Calculated properties

Calculations on trigonal Bi2AgPt [P-3m1, no. 164] (pH: 7) with a Pourbaix diagram (r2SCAN+rVV10, with tabulated energies of ions and oxides) yield a thermodynamic driving force for aqueous decomposition at pH 7 and a potential of 0.65 V of 0.31 eV/atom, a fraction of non-O, non-H atoms dissolved or released as gas at pH 7 and 0.65 V of 50 % and a PBR based on oxygen-containing solid products (pH 7, 0.65 V) of 0.0.